Computed values

1. PdZnF6 [R-3, No. 148], fixed PdCdF6 cell: HSE06@PBE calculated smallest direct gap 3.519 eV
2. rutile GeO2 [P42/mnm, No. 136], (001) plane strained biaxially by +1.5%, remaining dimensions unchanged: GW (G0W0 from PBEsol) calculated smallest direct gap 3.250 eV; vs measured: unstrained GeO2 (rutile, P42/mnm): band gap 4.68 eV
3. wurtzite BeO [P63mc], at 12 GPa: HSE06@PBE calculated smallest direct gap 10.08 eV; vs measured: BeO (P63mc) at ambient pressure: band gap 10.59 eV (ground-state structure, not zinc-blende; at Γ)
4. RbBiS2 [R-3m, No. 166]: GW (G0W0 from PBEsol) calculated smallest direct gap 2.484 eV
5. ordered Sc0.5Ga0.5N [R-3m, No. 166]: SCAN calculated smallest direct gap 3.301 eV
6. CsAu [Pm-3m, No. 221], ε_biax = +0.5% in the (001) plane: HSE calculated smallest direct gap 1.531 eV
7. TiSiC2 [P-4m2, No. 115], ε_biax = -0.8% in the (110) plane: HSEsol (remark: doubtful: the step to a band edge, which was taken from another method's bands, may not hold here) calculated smallest direct gap 1.529 eV
8. Li2S [Fm-3m, No. 225], fixed Li2Se cell: HSE06@PBE calculated smallest direct gap 4.603 eV
9. SrZn2As2 [P-3m1, No. 164]: GGA-PBEsol calculated smallest direct gap 0.302 eV
10. BeTe [F-43m, No. 216]: GW (G0W0 from LDA) calculated smallest direct gap 4.653 eV; vs measured: smallest direct gap 4.2 eV
11. BN [P-6m2, No. 187], P-6m2 symmetry prior to optimization: rev-vdW-DF2 calculated smallest direct gap 4.402 eV; vs measured: BN (hexagonal (layered), P63/mmc): smallest direct gap 6.42 eV (film, 300 K, photocurrent excitation spectroscopy)
12. zinc-blende ZnS, +0.5% [111] uniaxial strain: HSE06@PBE calculated smallest direct gap 3.374 eV; vs measured: unstrained ZnS (sphalerite, F-43m): band gap 3.6 eV (at Γ)
13. zinc-blende GaAs, under an applied pressure of 6 GPa: HSE06@PBE calculated smallest direct gap 1.914 eV; vs measured: GaAs (sphalerite, F-43m) at ambient pressure: band gap 1.42 eV (298 K)
14. cubic BP, ε_biax = -1.2% in the (001) plane: GW (G0W0 from PBE) calculated smallest direct gap 4.263 eV; vs measured: BP (F-43m): smallest direct gap 4.25 eV (film, photo- and electroreflectance)
15. antifluorite Li2Se, +0.8% [001] uniaxial strain: HSE06@PBE calculated smallest direct gap 4.385 eV
16. half-Heusler LiZnAs [F-43m, No. 216], under an applied pressure of 8 GPa: GW (G0W0 from PBE) calculated smallest direct gap 2.072 eV; vs measured: LiZnAs (F-43m) at ambient pressure: band gap 1.51 eV (300 K, optical absorption edge)
17. GaBAsSb [R3m, No. 160], ε_biax = +0.8% in the (0001) plane: GGA-PBEsol calculated smallest direct gap 0.707 eV
18. rock-salt CaS [Fm-3m, No. 225], (111) plane strained biaxially by +1.6%, remaining dimensions unchanged: GGA-PBEsol calculated smallest direct gap 3.046 eV; vs measured: unstrained CaS (NaCl structure, Fm-3m): smallest direct gap 5.34 eV (2 K, at X)
19. zinc-blende CdTe [F-43m, No. 216], ε_biax = -0.5% in the (110) plane: AM05+SOC calculated smallest direct gap 0.410 eV; vs measured: unstrained CdTe (F-43m): band gap 1.5 eV (bulk)
20. 3C-GaP: GW (G0W0 from PBE) calculated smallest direct gap 2.751 eV; vs measured: smallest direct gap 2.78 eV (zincblende, 300 K)
21. rock-salt SrS [Fm-3m], +4.5% shear strain between [001] and [110]: GW (G0W0 from PBE) calculated smallest direct gap 4.297 eV; vs measured: unstrained SrS (NaCl structure, Fm-3m): smallest direct gap 4.83 eV (2 K, at X)
22. rock-salt PbSe [Fm-3m]: r²SCAN calculated smallest direct gap 0.673 eV; vs measured: smallest direct gap 0.29 eV (rocksalt, 300 K, direct)
23. KO [P63/mmc]: HSE06@PBE calculated smallest direct gap 4.277 eV
24. MgCdS2 [P-4m2], +3% biaxial strain in the (001) plane, other dimensions held: HSE06@PBE calculated smallest direct gap 2.914 eV
25. wurtzite ZnO [P63mc, No. 186]: DFT-LDA calculated smallest direct gap 1.039 eV; vs measured: band gap 3.35 eV (hexagonal)
26. 2H-SnS2 [P-3m1], -1.5% biaxial strain in the (0001) plane: B3LYP calculated smallest direct gap 3.100 eV; vs measured: unstrained SnS2 (CdI2 type (C6), P-3m1): smallest direct gap 2.88 eV (direct transition, optical absorption)
27. Sc2AlN3 [P-3m1, No. 164], ε_biax = +2% in the (10-10) plane: DFT-LDA calculated smallest direct gap 1.671 eV
28. GaBPSb [P3m1, No. 156], under an applied pressure of 6 GPa: HSE06@PBE calculated smallest direct gap 1.757 eV
29. Ca2ZnAs2 [I4/mmm, No. 139]: PBEsol+D3 (remark: doubtful: the gap is so narrow that the bands may be crossed or inverted) calculated smallest direct gap 0.707 eV
30. half-Heusler HfPtGe, +2.4% [001] uniaxial strain: GGA-PBEsol (remark: doubtful) calculated smallest direct gap 1.129 eV
31. calcite-type CdCO3, +1.5% uniaxial deformation along [0001], cell otherwise fixed: GGA-PBEsol calculated smallest direct gap 3.626 eV
32. zinc-blende BAs, +2.4% [001] uniaxial strain: GGA-PBE calculated smallest direct gap 3.163 eV; vs measured: unstrained BAs (zinc blende, F-43m): smallest direct gap 4.12 eV (300 K, spectroscopic ellipsometry)